formula & symmetry & system & measured & functional & result \\
\hline
MgPb2S2Se & I4/mmm & - & - & r2SCAN & lattice parameter a 4.136 Å; c-axis length 17.47 Å; calculated density 6.467 g cm⁻³; ⟨d_NN⟩ 2.711 Å \\
zinc-blende GaAs & F-43m & - & a = 5.654 Å (zincblende), density 5.32 g/cm³ (zincblende, 300 K) & PBEsol & lattice parameter a 5.690 Å; calculated density 5.216 g cm⁻³; ⟨d_NN⟩ 2.464 Å; minimum first-shell coordination distance d_min of Ga 2.464 Å; longest Ga bond length in the first coordination shell 2.464 Å \\
GeC & R-3m & (0001) plane strained biaxially by +2.4% & - & PBEsol & lattice parameter a 3.298 Å; c-axis length 16.31 Å; calculated density 5.490 g cm⁻³; ⟨d_NN⟩ 1.798 Å; minimum first-shell coordination distance d_min of Ge 2.032 Å; longest Ge bond length in the first coordination shell 2.032 Å \\
zinc-blende AlAs & F-43m & at 8 GPa & AlAs (F-43m) at ambient pressure: density 3.73 g/cm³ (300 K); AlAs (cubic, F-43m) at ambient pressure: a = 5.662 Å & PBEsol & lattice parameter a 5.503 Å; calculated density 4.061 g cm⁻³; ⟨d_NN⟩ 2.383 Å; minimum first-shell coordination distance d_min of Al 2.383 Å; longest Al bond length in the first coordination shell 2.383 Å; relative volume variation -8.746 % \\
B11 ZrAg & P4/nmm & - & a = 3.468, c = 6.603 Å (diffraction) & PBEsol & lattice parameter a 3.446 Å; c-axis length 6.527 Å; calculated density 8.530 g cm⁻³; ⟨d_NN⟩ 2.878 Å \\
YNiSb & F-43m & - & a = 6.312 Å (diffraction) & PBEsol & lattice parameter a 6.272 Å; calculated density 7.252 g cm⁻³; ⟨d_NN⟩ 2.716 Å; average nearest-neighbor distance around Y (CN = 4) 2.716 Å \\
LiMgAs & F-43m & - & a = 6.181 Å (MgAgAs type) & PBEsol & lattice parameter a 6.153 Å; calculated density 3.027 g cm⁻³; ⟨d_NN⟩ 2.664 Å \\
zinc-blende ZnS & - & P = 4.5 GPa & ZnS (sphalerite, F-43m) at ambient pressure: density 4 g/cm³ (natural, 1.18 wt% Fe); ZnS (β, F-43m) at ambient pressure: a = 5.42 Å & PBEsol & lattice parameter a 5.269 Å; calculated density 4.424 g cm⁻³; ⟨d_NN⟩ 2.282 Å; minimum first-shell coordination distance d_min of S 2.282 Å; longest S bond length in the first coordination shell 2.282 Å; relative volume variation -4.941 % \\
rhombohedral GeTe & - & (0001) plane strained biaxially by -1.6% & unstrained GeTe (R3m): a = 4.16, c = 10.677 Å (powder XRD), density 6.14 g/cm³ & r2SCAN & lattice parameter a 4.120 Å; c-axis length 11.24 Å; calculated density 6.038 g cm⁻³; ⟨d_NN⟩ 2.793 Å; minimum first-shell coordination distance d_min of Ge 2.793 Å; longest Ge bond length in the first coordination shell 3.297 Å \\
NaNCO & R3m & -1% biaxial strain in the (0001) plane & unstrained NaNCO (F5_1 type, R3m): density 1.937 g/cm³; unstrained NaNCO (R3m): a = 3.576, c = 15.1 Å & r2SCAN & lattice parameter a 3.525 Å; c-axis length 15.14 Å; calculated density 1.987 g cm⁻³; ⟨d_NN⟩ 1.502 Å; minimum first-shell coordination distance d_min of N 1.185 Å; longest N bond length in the first coordination shell 1.185 Å \\
RuRhAgAl & F-43m & - & - & PBEsol & lattice parameter a 6.105 Å; calculated density 9.889 g cm⁻³; ⟨d_NN⟩ 2.644 Å \\
Ca2N & R-3m & P = 1 GPa & Ca2N (anti-CdCl2 type, R-3m) at ambient pressure: a = 3.638 Å & PBEsol & lattice parameter a 3.535 Å; c-axis length 18.75 Å; calculated density 2.312 g cm⁻³; ⟨d_NN⟩ 2.390 Å; minimum first-shell coordination distance d_min of Ca 2.390 Å; longest Ca bond length in the first coordination shell 2.390 Å \\
layered alpha-LiAlO2 & - & P = 4.5 GPa & LiAlO2 (R-3m) at ambient pressure: a = 2.799, c = 14.18 Å; LiAlO2 (α, R-3m) at ambient pressure: density 3.41 g/cm³ & PBEsol & lattice parameter a 2.784 Å; c-axis length 13.99 Å; calculated density 3.496 g cm⁻³; ⟨d_NN⟩ 1.947 Å; minimum first-shell coordination distance d_min of O 1.905 Å; longest O bond length in the first coordination shell 2.073 Å \\
cubic BaF2 & Fm-3m & P = 8 GPa & BaF2 (Fm-3m) at ambient pressure: density 4.89 g/cm³ (printed as specific gravity); BaF2 (cubic, Fm-3m) at ambient pressure: a = 6.2 Å (300 K) & PBEsol & lattice parameter a 5.929 Å; calculated density 5.589 g cm⁻³; ⟨d_NN⟩ 2.567 Å; minimum first-shell coordination distance d_min of Ba 2.567 Å; longest Ba bond length in the first coordination shell 2.567 Å; relative volume variation -9.572 % \\
NaInO2 & R-3m & (0001) plane strained biaxially by +2.4% & unstrained NaInO2 (rhombohedral delafossite, R-3m): a = 3.235 Å (hexagonal setting) & PBEsol & lattice parameter a 3.317 Å; c-axis length 16.14 Å; calculated density 5.501 g cm⁻³; ⟨d_NN⟩ 2.286 Å; minimum first-shell coordination distance d_min of O 2.226 Å; longest O bond length in the first coordination shell 2.467 Å \\
D022 TaAl3 & - & (110) plane strained biaxially by -2.4% & unstrained TaAl3 (tI8, I4/mmm): a = 3.84 Å; unstrained TaAl3 (I4/mmm): density 7.02 g/cm³ (298 K) & PBEsol & lattice parameter a 3.799 Å; c-axis length 8.297 Å; calculated density 7.267 g cm⁻³; ⟨d_NN⟩ 2.643 Å; minimum first-shell coordination distance d_min of Ta 2.643 Å; longest Ta bond length in the first coordination shell 2.813 Å \\